Computed values

| formula | space group | system | experiment | method | remark | magnetic moment [μ_B/atom] |
|---|---|---|---|---|---|---|
| C2GeMn4Sc2Si | Amm2, no. 38 | - | - | r2SCAN+rVV10 | - | 0.68 |
| Ni7Pt | P-6m2, no. 187 | cell parameters taken from CoNi7 | - | PBEsol | - | 0.58 |
| Ni3Pd | C2/m, no. 12 | ferromagnetic order | Ni0.75Pd0.25 (alloy, Fm-3m): saturation moment per atom = 0.59 μB | HSE06 | - | 0.76 |
| Mn2Ni4PtPd | Pmmm | - | - | HISS | - | 1.63 |
| F6MnTi | Fm-3m, no. 225 | -0.5% biaxial strain parallel to (111) | - | optB88-vdW | - | 0.62 |
| Co2PtSc | P4/mmm, no. 123 | ++−− spin pattern | - | r2SCAN | doubtful: it relaxed to a cell whose proportions differ from the given one's by over 8% | 0.00 |
| Co3Ni | P-6m2, no. 187 | at 4 GPa | - | mTASK | - | 1.58 |
| CoF4Ge | C2/c, no. 15 | at 3 GPa | - | BEEF-vdW | - | 0.50 |
| BaCaMnZn2As2O2 | I4mm | - | - | PBEsol | - | 0.48 |
| CoMn2Ni | P-6m2, no. 187 | cell parameters taken from CoNiPt2 | - | LDA | - | 2.29 |
| NbO4Ti | I-4m2, no. 119 | +4.5% shear, axes [100] and [001] | - | PBEsol | - | 0.09 |
| PuIn2 | P6/mmm | - | - | PBEsol | not the ground state | 1.92 |
| Cl6MgMn2 | C2/m, no. 12 | - | - | PBEsol+SOC | not the ground state | 1.11 |
| Co2Ni2Cu3 | Imm2 | at 4 GPa | - | vdW-DF2 | - | 0.55 |
| Cr2N4TiV | Pmmm, no. 47 | - | - | LDA | - | 0.50 |
| Zr2TiCu3 | P4/mmm | - | - | PBEsol | - | 0.03 |
| CdCr2S4 thiospinel | - | - | saturation moment per atom = 0.86 μB (spinel) | BLYP | - | 0.86 |
| ClGdLa2O4 | P4/mmm, no. 123 | - | - | HSE12s | - | 0.88 |
| MnSe | P-3m1, no. 164 | - | - | rev-vdW-DF2 | not the ground state | 1.18 |
| Cu4O9P2 | Pnma, no. 62 | - | - | PBEsol | - | 0.13 |
| Co3FeNi3 | P63/m, no. 176 | - | - | rVV10 | - | 1.31 |
| Ba2O6SbTb | Fm-3m, no. 225 | - | - | PBEsol | - | 0.60 |
| NaErO2 | I41/amd | - | - | HSE06 | - | 0.75 |
| Co2Ge2U | I4/mmm, no. 139 | +2.4% biaxial strain parallel to (001), zero out-of-plane strain | - | PBEsol | - | 0.60 |
| Au3CoZr2 | P4mm, no. 99 | cell parameters taken from Zr2PdAu3 | - | mBEEF | - | 0.12 |
| InFeTa2O8 | Cm | - | - | r2SCAN | - | 0.42 |
| Ge2NiRuSm | I-4m2, no. 119 | - | - | r2SCAN | - | 1.14 |
| CaCoGa4Pd2 | R-3m, no. 166 | - | - | PBEsol | - | 0.06 |
| AmS2 | P21/m | - | - | HISS | not the ground state | 0.02 |
| Cd5FeY | P4/mmm, no. 123 | - | - | PBEsol | not the ground state | 0.00 |
| Ba2VInAl2S8 | P-42m | on the lattice of Sr2VInAl2S8 | - | HSE06 | - | 0.14 |
| orthorhombic CoMnSi | Pnma, no. 62 | uniaxial [010] strain of +1% | - | PBEsol | - | 1.09 |